Computed values

According to DFT-PBEsol, In2Ga2AlAs5 (R3m) (+3% biaxial strain in the (0001) plane) has a lattice constant a of 4.251 Å, a lattice constant c of 49.90 Å, a density of 4.916 g/cm³, a mean distance to the nearest neighbour of 2.518 Å, a shortest distance from As to its first shell of neighbours of 2.451 Å and a longest distance from As to its first shell of neighbours of 2.639 Å.

According to DFT-PBEsol, LaYAl2O6 (I-42m, #121) (at 16 GPa) has a lattice constant a of 5.139 Å, a lattice constant c of 7.419 Å, a density of 6.403 g/cm³, a mean distance to the nearest neighbour of 1.956 Å, a shortest distance from Y to its first shell of neighbours of 2.285 Å and a longest distance from Y to its first shell of neighbours of 2.285 Å.

At the DFT-PBEsol level, PtRh2Ni3Al6 (Pmm2, #25) (+3% biaxial strain in the (100) plane) shows a lattice constant a of 2.805 Å, a lattice constant b of 6.015 Å, a lattice constant c of 9.313 Å, a density of 7.810 g/cm³, a mean distance to the nearest neighbour of 2.554 Å and a shortest distance from Rh to its first shell of neighbours of 2.569 Å.

At the DFT-r2SCAN level, HfSn2SiO8 (Pmmm, #47) (-1% biaxial strain in the (001) plane) shows a lattice constant a of 3.053 Å, a lattice constant b of 6.499 Å, a lattice constant c of 6.666 Å, a density of 7.181 g/cm³, a mean distance to the nearest neighbour of 1.940 Å and a shortest distance from Hf to its first shell of neighbours of 1.984 Å.

At the DFT-PBEsol level, Ge6S5Se (Amm2, #38) (at 1 GPa) shows a lattice constant a of 11.41 Å, a lattice constant b of 3.816 Å, a lattice constant c of 10.52 Å, a density of 4.893 g/cm³, a mean distance to the nearest neighbour of 2.403 Å and a mean distance from the Ge site to its 5 nearest neighbours of 2.640 Å.

When HfC (B1 (NaCl), Fm-3m) at ambient pressure is measured, a = 4.636 Å (MC_x). When HfC (rocksalt, Fm-3m) at ambient pressure is measured, the density is 12.3 g/cm³ (298 K). According to DFT-PBEsol, rock-salt HfC (Fm-3m, #225) (at 20 GPa) has a lattice constant a of 4.501 Å, a density of 13.87 g/cm³, a mean distance to the nearest neighbour of 2.251 Å, a shortest distance from C to its first shell of neighbours of 2.251 Å, a longest distance from C to its first shell of neighbours of 2.251 Å and a change in volume of -6.613 %.

At the DFT-PBEsol level, an isolated sheet of CdNi2Br6 shows a lattice constant a of 3.701 Å, a lattice constant b of 19.52 Å, a mean distance to the nearest neighbour of 2.532 Å, a height between the outermost atoms of 3.064 Å, a shortest distance from Br to its first shell of neighbours of 2.486 Å and a longest distance from Br to its first shell of neighbours of 2.759 Å.

According to rev-vdW-DF2, WMoO6 (P21/m, #11) (-0.75% biaxial strain in the (001) plane) has a lattice constant a of 3.811 Å, a lattice constant b of 3.710 Å, a lattice constant c of 14.38 Å, a density of 6.136 g/cm³, a mean distance to the nearest neighbour of 1.786 Å and a shortest distance from O to its first shell of neighbours of 1.683 Å.

According to DFT-PBEsol, Mg3Al2O6 (R3m) (+1.6% biaxial strain in the (0001) plane) has a lattice constant a of 3.199 Å, a lattice constant c of 39.97 Å, a density of 3.135 g/cm³, a mean distance to the nearest neighbour of 1.931 Å, a shortest distance from O to its first shell of neighbours of 1.847 Å and a longest distance from O to its first shell of neighbours of 2.057 Å.

At the DFT-PBEsol level, Hf2ZrTaO8 (Amm2, #38) shows a lattice constant a of 3.565 Å, a lattice constant b of 7.136 Å, a lattice constant c of 10.21 Å, a density of 9.677 g/cm³, a mean distance to the nearest neighbour of 2.055 Å and a shortest distance from Zr to its first shell of neighbours of 2.081 Å.

At the DFT-PBEsol level, YSc3AlN5 (Cm) (+0.5% biaxial strain in the (010) plane) shows a lattice constant a of 10.00 Å, a lattice constant b of 4.513 Å, a lattice constant c of 7.067 Å, a density of 4.668 g/cm³, a mean distance to the nearest neighbour of 2.152 Å and a shortest distance from N to its first shell of neighbours of 2.058 Å.

According to DFT-PBEsol, TiPd2Zn (P4/mmm, #123) has a lattice constant a of 3.219 Å, a lattice constant c of 5.616 Å, a density of 9.305 g/cm³, a mean distance to the nearest neighbour of 2.673 Å, a shortest distance from Zn to its first shell of neighbours of 2.672 Å and a longest distance from Zn to its first shell of neighbours of 2.808 Å.

At the DFT-r2SCAN level, HfZrO4 (R-3m, #166) (at 4.5 GPa) shows a lattice constant a of 3.561 Å, a lattice constant c of 17.44 Å, a density of 8.681 g/cm³, a mean distance to the nearest neighbour of 2.171 Å, a shortest distance from O to its first shell of neighbours of 2.164 Å and a longest distance from O to its first shell of neighbours of 2.196 Å.

According to DFT-r2SCAN, SnPbSeTe (P4/mmm) (-1.5% uniaxial strain along [001]) has a lattice constant a of 4.470 Å, a lattice constant c of 6.184 Å, a density of 7.155 g/cm³, a mean distance to the nearest neighbour of 3.092 Å, a shortest distance from Te to its first shell of neighbours of 3.092 Å and a longest distance from Te to its first shell of neighbours of 3.161 Å.

At the PBE+U level, Eu3AlP3 (Cmce) shows a lattice constant a of 18.53 Å, a lattice constant b of 6.404 Å and a lattice constant c of 12.31 Å.

At the DFT-PBE level, RhIr3O8 (P2/m, #10) shows a lattice constant a of 4.533 Å, a lattice constant b of 3.163 Å, a lattice constant c of 9.057 Å, a density of 10.33 g/cm³, a mean distance to the nearest neighbour of 1.969 Å and a β of the conventional cell of 90.28 °.

According to PBE+U, CoMoO3F2 (Cmcm, #63) has a lattice constant a of 3.624 Å, a lattice constant b of 10.24 Å and a lattice constant c of 9.874 Å.

According to DFT-PBEsol, V2RuFe (P4/mmm) has a lattice constant a of 2.931 Å, a lattice constant c of 5.788 Å, a density of 8.645 g/cm³ and a mean distance to the nearest neighbour of 2.505 Å.

At the DFT-PBEsol level, an isolated sheet of WMoSe4 (+2.4% uniaxial strain along a shortest lattice vector) shows a lattice constant a of 3.350 Å, a lattice constant b of 5.639 Å, a mean distance to the nearest neighbour of 2.515 Å, a height between the outermost atoms of 3.316 Å, a shortest distance from W to its first shell of neighbours of 2.513 Å and a longest distance from W to its first shell of neighbours of 2.535 Å.

According to DFT-PBE, Hf3Zr4N7 (C2/m, #12) has a lattice constant a of 10.72 Å, a lattice constant b of 3.230 Å, a lattice constant c of 9.695 Å, a density of 9.923 g/cm³, a mean distance to the nearest neighbour of 2.265 Å and a β of the conventional cell of 95.63 °.

According to DFT-PBEsol, SnGeSi3 (R3m, #160) (+2% biaxial strain in the (0001) plane) has a lattice constant a of 4.109 Å, a lattice constant c of 49.06 Å, a density of 3.828 g/cm³, a mean distance to the nearest neighbour of 2.427 Å, a shortest distance from Sn to its first shell of neighbours of 2.550 Å and a longest distance from Sn to its first shell of neighbours of 2.645 Å.

According to DFT-PBEsol, Sn2CGe (Pmn21, #31) (at 2 GPa) has a lattice constant a of 3.849 Å, a lattice constant b of 7.943 Å, a lattice constant c of 5.456 Å, a density of 6.412 g/cm³, a mean distance to the nearest neighbour of 2.284 Å and a shortest distance from Ge to its first shell of neighbours of 2.558 Å.

At the DFT-PBE level, Co2Ru2SiGe (P-6m2, #187) (at 4 GPa) shows a lattice constant a of 3.984 Å, a lattice constant c of 5.354 Å, a density of 9.493 g/cm³, a mean distance to the nearest neighbour of 2.411 Å and a mean distance from the Ru site to its 14 nearest neighbours of 2.664 Å.

According to DFT-PBEsol, MgCd2ZnO4 (Pm) (+3.6% biaxial strain in the (001) plane) has a lattice constant a of 5.460 Å, a lattice constant b of 3.528 Å, a lattice constant c of 5.877 Å, a density of 5.552 g/cm³, a mean distance to the nearest neighbour of 2.029 Å and a shortest distance from O to its first shell of neighbours of 1.960 Å.

At the DFT-r2SCAN level, SrBaZr2O6 (P4/mmm) shows a lattice constant a of 4.178 Å, a lattice constant c of 8.356 Å, a density of 5.731 g/cm³, a mean distance to the nearest neighbour of 2.253 Å, a shortest distance from Ba to its first shell of neighbours of 2.954 Å and a longest distance from Ba to its first shell of neighbours of 2.992 Å.

According to DFT (LDA), In3AlGa2N6 (P31m, #157) has a lattice constant a of 5.723 Å, a lattice constant c of 5.432 Å, a density of 6.411 g/cm³ and a mean distance to the nearest neighbour of 1.952 Å.

Experimentally, CdP2 (Pna21) has a = 9.9, b = 5.408, c = 5.171 Å (diffraction, on the paper's own axes) and a density of 4.18 g/cm³ (α, single crystal, X-ray). According to DFT-PBE, CdP2 (Pna21, #33) has a lattice constant a of 10.00 Å, a lattice constant b of 5.477 Å, a lattice constant c of 5.243 Å, a density of 4.032 g/cm³ and a mean distance to the nearest neighbour of 2.315 Å.

Experiment gives Cs2MnSnTe4 (Fddd) a = 6.819, b = 15.063, c = 25.967 Å (diffraction, on the paper's own axes). At the DFT-PBE level, Cs2MnSnTe4 (Fddd, #70) shows a lattice constant a of 6.809 Å, a lattice constant b of 15.84 Å, a lattice constant c of 26.20 Å, a density of 4.465 g/cm³, a mean distance to the nearest neighbour of 3.079 Å and a shortest distance from Cs to its first shell of neighbours of 3.992 Å.

Measurements on YNi2B2C (I4/mmm) at ambient pressure find a = 3.52 Å (approximate). At the DFT-PBE level, YNi2B2C (I4/mmm, #139) (at 6 GPa) shows a lattice constant a of 3.510 Å, a lattice constant c of 10.29 Å, a density of 6.286 g/cm³, a mean distance to the nearest neighbour of 1.845 Å, a shortest distance from B to its first shell of neighbours of 1.486 Å and a longest distance from B to its first shell of neighbours of 1.486 Å.

When ZnGeN2 (Pna21) is measured, a = 5.467, b = 6.446, c = 5.191 Å (powder XRD, on the paper's own axes). At the DFT-PBE level, orthorhombic ZnGeN2 (+3% uniaxial strain along [010]) shows a lattice constant a of 5.457 Å, a lattice constant b of 6.690 Å, a lattice constant c of 5.222 Å, a density of 5.783 g/cm³, a mean distance to the nearest neighbour of 1.931 Å and a shortest distance from Zn to its first shell of neighbours of 2.069 Å.

According to PBE+D3(BJ), HfSSe (P3m1, #156) (+1.5% biaxial strain in the (0001) plane) has a lattice constant a of 3.714 Å, a lattice constant c of 5.876 Å, a density of 6.848 g/cm³, a mean distance to the nearest neighbour of 2.595 Å, a shortest distance from Hf to its first shell of neighbours of 2.551 Å and a longest distance from Hf to its first shell of neighbours of 2.683 Å.

According to DFT-PBE, Ag2CuSn (P3m1) (at 5 GPa) has a lattice constant a of 3.030 Å, a lattice constant c of 8.891 Å, a density of 9.346 g/cm³, a mean distance to the nearest neighbour of 2.741 Å, a shortest distance from Cu to its first shell of neighbours of 2.671 Å and a longest distance from Cu to its first shell of neighbours of 3.030 Å.